First-principles data

compound  space group  system  theory  remark  result  experiment
PuO  #166  -  PBEsol+SOC  -  maximum atom-resolved spin moment 4.327 Bohr magnetons; largest absolute orbital contribution to an atom's magnetic moment 1.839 Bohr magnetons  -
Sc2ZrCo3  #123  -  HSE06  -  maximum atom-resolved spin moment 1.433 Bohr magnetons  -
Ni4S  #121  on the lattice of Pd4S  HSE06  -  maximum atom-resolved spin moment 0.692 Bohr magnetons  -
OsS2Br12  #12  -  vdW-DF-C09  -  maximum atom-resolved spin moment 1.224 Bohr magnetons  -
LaTiAl2O6  #164  on the lattice of LaLuAl2O6  HSE06  -  maximum atom-resolved spin moment 0.921 Bohr magnetons  -
EuPtGe3  #107  on the lattice of EuCoGe3  PBEsol  -  maximum atom-resolved spin moment 6.489 Bohr magnetons  -
nickel monoxide  #139  spins up-up-down  PBEsol+U+SOC  -  maximum atom-resolved spin moment 1.764 Bohr magnetons; largest absolute orbital contribution to an atom's magnetic moment 0.173 Bohr magnetons  NiO (rock salt, Fm-3m): ordered moment = 2 μB (for Ni)
U3ReO12  #229  +1.5% biaxial strain in the (110) plane  PBEsol  -  maximum atom-resolved spin moment 0.151 Bohr magnetons; elastic strain energy 5.029 meV atom⁻¹; mean in-plane stress σ_∥ (positive = tensile) 3.061 GPa  -
Na3CrH6  #12  -  r²SCAN  -  maximum atom-resolved spin moment 2.724 Bohr magnetons  -
Rb2CoF6  Fm-3m  -3.6% uniaxial strain along [001], other dimensions held  r²SCAN+rVV10  -  maximum atom-resolved spin moment 3.460 Bohr magnetons; elastic strain energy 2.458 meV atom⁻¹; axial stress under uniaxial loading (tensile positive) -1.389 GPa  -
MnV5B8  C2  -1% biaxial strain in the (100) plane  r²SCAN  doubtful  maximum atom-resolved spin moment 2.196 Bohr magnetons  -
Sr2La2NiW2O12  #166  at 10 GPa  HSE06  -  maximum atom-resolved spin moment 1.685 Bohr magnetons  Sr2La2NiW2O12 (R-3) at ambient pressure: ordered moment = 1.84 μB (for Ni, 1.7 K, neutron powder diffraction)